Computed values

According to DFT-HSE06, In3Ga3AsN5 (Pm) has a ΔH_f of -0.07 eV/atom.

According to MS-PBEl, TaIr2Al5 (I4/mmm, #139) has a density of states within about 0.2 eV of the Fermi energy of 0.150 states/eV per atom.

According to RPA@PBEsol, Fe5PtNi2 (I4/mmm, #139) (remark: doubtful: it includes the strain energy of another functional's geometry) has a ΔH_f of -0.12 eV/atom.

According to CHGNet 0.3.0+D3(BJ) (machine-learned potential), wadsleyite (Mg2SiO4) (Imma) (at 5 GPa) has a mean atomic volume of 9.3 A^3/atom. Measurements on Mg2SiO4 (Imma) at ambient pressure find a volume of 9.63 Å³/atom (diffraction).

At the DFT-r2SCAN level, Cr2Se3 (dichromium triselenide) (P-31c, #163) ((0001)-plane biaxial strain: +2%) shows an out-of-plane strain ε_⊥ for the (0001) orientation of -1.523 %.

According to vdW-DF-cx, ordered Zr0.75Ti0.25O2 (P-43m, #215) has a calculated lowest direct bandgap of 3.465 eV.

According to DFT-r2SCAN, PdPt3Ge8 (Pm-3m) (on the lattice of PdPt3Sn8) has an average nearest-neighbor distance of 2.800 Å and an average Ge-site bond length (4 nearest neighbors) of 2.812 Å.

At the DFT-PBEsol level, W3Si2 (P4/mbm, #127) (at the lattice parameters of Nb3Si2) shows a compression modulus of 168 GPa.

At the DFT-PBEsol level, La2PdNiSb2 (P-6m2, #187) shows a compression modulus of 89 GPa.

At the PBEsol+DMFT level, V2TiZr2N5 (R3m, #160) (uniaxial [0001] strain of -1.5%) shows a long-time d-shell moment in the paramagnet (maximum over sites) of 1.543 μ_B, a maximum short-time (τ = 0) d-shell moment of 2.225 μ_B and a quasi-particle mass in units of the bare band mass of 3.220.

At the DFT-PBEsol level, Pt5Ni3 (Cmmm, #65) (without spin polarization) (remark: doubtful) shows a density of states within about 0.4 eV of the Fermi energy of 1.782 states/eV per atom.

According to SevenNet-0 (machine-learned potential), Lu4CGa2 (I4/mmm, #139) has a stiffness matrix element C11 of 134.1 GPa, a stiffness matrix element C12 of 31.62 GPa, a stiffness matrix element C13 of 31.97 GPa, a stiffness matrix element C33 of 88.69 GPa and a stiffness matrix element C44 of -0.17 GPa.